Computed values

With SevenNet-l3i5 (machine-learned potential), we obtain for orthorhombic Mg2CdSnSe4 (Fmmm, #69) a volume of 23.5 Å³/atom.
With DFT-PBEsol, we obtain for trigonal Ta4Al2CN (P312, #149) a volume of 13.9 Å³/atom.
Calculations on monoclinic ordered In0.5AlGa0.5AsBi (Cm, #8) with DFT-PBEsol yield a volume of 28.4 Å³/atom.
Calculations on tetragonal ordered AuCd0.5Zn0.5 (I4/mmm, #139) with DFT-r2SCAN yield a volume of 17.4 Å³/atom.
Calculations on orthorhombic C6H11AuCl2S3 (P212121, #19) with PET-OMat-S+D3(BJ) (machine-learned potential) yield a volume of 12.1 Å³/atom. In the lab, it shows a volume of 12.47 Å³/atom (173 K, diffraction).
Calculations on orthorhombic Rh2CuNiAl2 (Cmcm, #63) with DFT-PBEsol yield a volume of 15.0 Å³/atom.
With DFT-PBEsol, we obtain for monoclinic ordered In0.5Ga0.5B2As3 (Cm, #8) a volume of 16.9 Å³/atom.
With MACE-MPA-0 (machine-learned potential), we obtain for orthorhombic Bi2GeO5 (Cmc21, #36) (under biaxial strain of +3% in the (001) plane) a volume of 16.1 Å³/atom. When unstrained Bi2GeO5 (Cmc21) is measured, the volume is 14.46 Å³/atom (diffraction).
Calculations on triclinic C9H8BrNO (P-1, #2) (at a pressure of 6 GPa) with rVV10 yield a volume of 8.2 Å³/atom. In experiments on C9H8BrNO (P-1) at ambient pressure, the volume is 10.67 Å³/atom (298 K, diffraction).
Calculations on orthorhombic CS2 (Cmce, #64) (at a pressure of 4 GPa) with r2SCAN+D3(BJ) yield a volume of 19.9 Å³/atom.
With WC, we obtain for trigonal PbSb2O6 (P-31m, #162) (at a pressure of 7.5 GPa) a volume of 14.0 Å³/atom. As measured, PbSb2O6 (P-31m) at ambient pressure has a volume of 14.49 Å³/atom (diffraction).
With DFT-r2SCAN, we obtain for tetragonal VPd5Si (P4/mmm, #123) a volume of 14.9 Å³/atom.